Calculated properties

With rev-vdW-DF2, we obtain for 2H-tungsten(IV) sulfide (P63/mmc) (+1% (0001) biaxial strain) (remark: without LO-TO splitting) a highest zone-center phonon frequency of 426 cm⁻¹. In experiments on WS2 (P63/mmc), the highest zone-centre phonon is 438 cm⁻¹ (at 300 K, by infrared reflectance, on a pressed pellet). With vdW-DF-C09, we obtain for Pt2AuAg3 (P4/mmm) (at 3 GPa) a density of states within about 0.2 eV of the Fermi level of 0.445 states/eV per atom. With DFT (r2SCAN), we obtain for BeCdSe2 (P-4m2) (-0.5% biaxial strain in the (001) plane) an energy relative to the unstrained cell of 0.351 meV/atom and a mean in-plane stress, positive in tension of -0.406 GPa. With hybrid DFT (HSE06), we obtain for CaAl4As4Se (R3m) a density of 3.519 g/cm³, a mean distance to the nearest neighbour of 2.493 Å, a lattice constant a of 4.071 Å, a lattice constant c of 51.93 Å and a mean distance from the Ca site to its 4 nearest neighbours of 2.788 Å. Calculations on ordered Ba2As0.5P0.5 (P4/mmm) with DFT (LDA) yield a lowest optical phonon at the zone centre (negative if imaginary) of -37.61 cm⁻¹. Calculations on HfTiAu (P4/nmm) with HISS+SOC yield a theoretical band gap of 0.00 eV. Calculations on MnBeGeSiAs4 (I-4) with DFT (r2SCAN) yield a net magnetic moment of 0.62 μB per atom. With r2SCAN+SOC, we obtain for La2Ge2Se (R-3m) (at 6 GPa) a volume of 24.1 Å³ per atom.